DFT results

1. trigonal Cu2OsZr2Ca (space group P-3m1): DFT-r2SCAN density 7.86 g/cm³, energy above competing phases 130 meV/atom, cohesive energy 5.07 eV/atom, states at Fermi level 0.57 per eV per atom
2. rhombohedral Mn3O2Cl2 (space group R-3m): r2SCAN+rVV10 computed band gap 1.84 eV
3. cubic double perovskite strontium nickel molybdate: r2SCAN+U largest atomic moment 1.70 μB, magnetisation 0.00 T, lead of parallel spins over the best other order -19 meV per magnetic atom; vs measured: Sr2NiMoO6 (I4/m): ordered moment = 1.92 μB (for Ni, 2 K, neutron powder diffraction)
4. cubic PdBaF2 (space group Fm-3m): DFT-PBE density 6.82 g/cm³, energy above competing phases 828 meV/atom, cohesive energy 4.07 eV/atom
5. triclinic Mn5Cd8I26 (space group P-1): r2SCAN+rVV10 formation energy -0.70 eV/atom
6. monoclinic NiSiP (space group P2_1/c): DFT-PBE net magnetic moment 0.00 μB/atom
7. tetragonal Cd3As2 (tricadmium diarsenide) (space group P4_2/nmc): r2SCAN+rVV10 formation energy -0.13 eV/atom; vs measured: Cd3As2 (I41/acd): formation enthalpy = -10 kcal/mol (298 K)
8. triclinic Zr5Lu2O13 (space group P1): DFT-r2SCAN computed least direct gap 4.38 eV
9. tetragonal Ba2KTe2 (space group P4/nmm): DFT-r2SCAN formation energy -1.64 eV/atom
10. monoclinic BaVS3 (barium vanadium trisulfide) (space group C2/c): DFT-r2SCAN largest atomic moment 1.68 μB, magnetisation 0.00 T, lead of parallel spins over the best other order -3 meV per magnetic atom
11. rutile rhodium(IV) oxide: DFT-r2SCAN (remark: the magnetic order is undecided) largest atomic moment 0.32 μB, magnetisation 0.26 T, size of the spin polarisation at Fermi level 21 %, lead of parallel spins over the best other order 0.0 meV per magnetic atom
12. tetragonal VSr2O3Cl (space group P4/nmm): r2SCAN+rVV10 density 4.75 g/cm³, energy above competing phases -11 meV/atom, cohesive energy 5.65 eV/atom, states at Fermi level 0.35 per eV per atom
13. orthorhombic BN (boron nitride) (space group Imm2): DD-RSH-CAM computed excess of the least direct gap over the band gap by DD-RSH-CAM 0.00 eV
14. Mg10Ni5O16 (space group I4/mmm): r2SCAN+U volume 9.4 Å³/atom
15. defect chalcopyrite manganese selenogallate: DFT-r2SCAN net magnetic moment 0.00 μB/atom
16. Mg5CdBi4 (space group R3m): DFT-r2SCAN volume 29.0 Å³/atom
17. rhombohedral TaMg2LuO6 (space group R3): DFT-HSE06 computed least direct gap 6.30 eV, density 7.25 g/cm³, energy above competing phases 35 meV/atom
18. hexagonal CdCsP (space group P6_3/mmc): r2SCAN+rVV10 energy above competing phases 30 meV/atom
19. triclinic Mg5As2O10 (space group P-1): DFT-PBE bulk modulus 107 GPa
20. tetragonal CoLa2O4 (space group I4/mmm): r2SCAN+U largest atomic moment 2.44 μB, magnetisation 0.00 T, lead of parallel spins over the best other order -141 meV per magnetic atom; vs measured: CoLa2O4 (phase not stated): ordered moment = 2.9 μB (single crystal, for Co, same in both magnetic phases, not corrected for zero-point reduction, neutron diffraction)
21. orthorhombic PtK2As2 (space group Cmcm): mBJ computed excess of the least direct gap over the band gap in mBJ 0.05 eV
22. cubic PbScNa (space group F-43m): DFT-r2SCAN volume 29.2 Å³/atom
23. cubic BaSi2S5 (space group Fd-3m): DFT-r2SCAN computed least direct gap 3.12 eV
24. tetragonal K2SnBr6 (potassium hexabromostannate(IV)) (space group P4/mnc): r2SCAN+rVV10 computed band gap 1.96 eV